Computed values

PBEsol run on Cr3Mo3C (Fd-3m) finished: net spin moment = 0.00 μB per atom
r²SCAN run on PdTl (P63/mmc) finished: B_0 = 86 GPa
band alignment in G0W0 (on r2SCAN's bands) run on PbCaBa(100) slab (Pnma) (remark: about 0.6 eV more on a face of like energy) finished: IP (G0W0) = 2.57 eV, G0W0 electron affinity of the most stable surface = 1.88 eV
r²SCAN run on Ag2Al3 (Immm) finished: crystallographic density D_x = 6.03 g/cm³, energy relative to the most stable decomposition products = 25 meV atom⁻¹, cohesive energy per atom = 3.31 eV atom⁻¹, density of states at the Fermi level = 0.33 per eV per atom
r²SCAN run on Hf4N3 (C2/m) finished: mean atomic volume = 13.2 Å³ per atom
r²SCAN run on Zn2IrY(010) slab (Cmcm) (remark: on (010), next to Y and Zn) finished: kinetic barrier to dissociation of surface-bound N2 with the r2SCAN meta-GGA = 1.23 eV, dissociative adsorption barrier of gas-phase N2 (r2SCAN) = 0.88 eV, r2SCAN energy of N2 fragments coadsorbed on neighboring sites = 0.19 eV, r²SCAN transition state energy for dissociative chemisorption of N2 = 0.876 eV
TASK run on brannerite-type V2ZnO6 finished: computed E_g,dir^TASK − E_g,fund^TASK = 0.03 eV
r²SCAN run on Al4Ce3Si6 (P-3m1) finished: mean atomic volume = 21.0 Å³ per atom
a calculation of effective masses (r2SCAN on HSE06's structure, without spin-orbit coupling) run on Al3Ba3N5 (P-1) finished: electron DOS mass = 1.74 m_0, DOS effective mass m_d* for holes = 3.29 m_0, average hole effective mass = 1.78 m_0, smallest vertical gap to the next band up among states near the conduction band edge = 0.37 eV, electron effective mass in the lightest direction = 0.71 m_0, m*_e along the heaviest axis = 3.83 m_0
r2SCAN+D4 run on NbSe5 (Cmcm) finished: enthalpy of formation = -0.48 eV atom⁻¹
band alignment in G0W0 (on r2SCAN's bands) run on Ag2KAsSe4(101) slab (I-42m), atoms: as cut finished: IP (G0W0) = 3.92 eV, electron affinity from one-shot GW = 3.08 eV
r²SCAN run on Cu4Te5Se (Pmmn), (201) surface finished: E_surf = 0.27 J/m²
LDA run on Sn2Ta (Fddd) finished: net spin moment = 0.00 μB per atom
HSE06 run on InCaBr3 (Cmcm) finished: computed energy gap = 3.75 eV
DD-r2SCANH with spin-orbit coupling run on In2Ba2O5 (Ima2) finished: computed energy gap = 3.09 eV; vs expt.: optical gap = 2.94 eV (at an unstated temperature, by diffuse reflectance spectroscopy, on a polycrystal)
r²SCAN run on La5Sb3 (P63/mcm) finished: shear modulus G = 30 GPa, E-modulus = 77 GPa
r²SCAN run on fluorite-type HgF2 finished: enthalpy of formation = -1.62 eV atom⁻¹; vs expt.: formation enthalpy = -422.6 kJ/mol (cubic, 298 K)
r²SCAN run on BaCa2O3 (P-3m1) finished: crystallographic density D_x = 4.58 g/cm³, energy relative to the most stable decomposition products = 89 meV atom⁻¹, cohesive energy per atom = 5.43 eV atom⁻¹
r²SCAN run on PtNiLa2 (Amm2), neutral platinum vacancy, Pt-rich regime finished: E_f = 2.70 eV
LDA run on Ir2SrGe2 (I4/mmm) finished: net spin moment = 0.00 μB per atom
G₀W₀@r2SCAN, with spin-orbit coupling where it matters, at 300 K run on alpha-Ga2O3 (R-3c), start: r²SCAN, carriers: electrons finished: m*_DOS (electrons, G0W0) = 0.25 m_0
r2SCAN+rVV10 run on N8O16IrAs7F48 (P-1) finished: computed energy gap = 0.62 eV
r²SCAN run on RuTb2Ge2 (C2/m) finished: crystallographic density D_x = 9.04 g/cm³, energy relative to the most stable decomposition products = 10 meV atom⁻¹, density of states at the Fermi level = 0.55 per eV per atom
r2SCANh run on Hg8Zn7TiO16 (C2/m) finished: enthalpy of formation = -1.06 eV atom⁻¹